First-principles data

| Compound | Symmetry | System | experiment | Functional | Remark | Result |
|---|---|---|---|---|---|---|
| AlGeTaO6 | P42nm | +3% uniaxial strain along [001], other dimensions held | - | DFT-r2SCAN | - | electron effective mass 0.74 mₑ |
| PbMn2F6 | P-31m | - | - | PBEsol+DMFT | - | largest lasting magnetic moment of any d shell in the paramagnetic regime 4.914 μB; largest instantaneous d-shell magnetic moment 4.923 μB |
| alpha-niobium dioxide | I41/a, #88 | - | volume = 11.72 Å³/atom (diffraction) | DFT-r2SCAN | - | atomic volume 11.8 A^3/atom |
| C3H5N9 | P-1, #2 | at a pressure of 3 GPa | - | HSE06+D3 | - | unit cell dimension a 4.781 angstrom; unit-cell parameter b 5.721 angstrom; lattice parameter c 11.30 angstrom; ρ 1.912 g cm⁻³; average nearest-neighbor distance 1.185 angstrom; d_min(H–first shell) 1.015 angstrom |
| Re3NbS4Se4 | P-6m2, #187 | - | - | HSE06+D3(BJ) | doubtful: it includes the strain energy of another functional's geometry | E_f -0.46 eV atom⁻¹ |
| Cu2MgO3 | Pmmn, #59 | - | volume = 9.94 Å³/atom (diffraction) | DFT-PBEsol | - | atomic volume 9.9 A^3/atom |
| In2Al3AsP4 | R3m | +1.6% biaxial strain in the (0001) plane | - | MACE-MPA-0 (machine-learned potential) | - | E(ε) − E(0) 5.980 meV per atom; avg. in-plane stress (+ = tension) 2.506 GPa |
| TaRuPb2O6 | P4/mmm, #123 | biaxial ε∥ = +1%, (110) plane | - | OFR2 | - | net spin moment 0.10 μB/atom |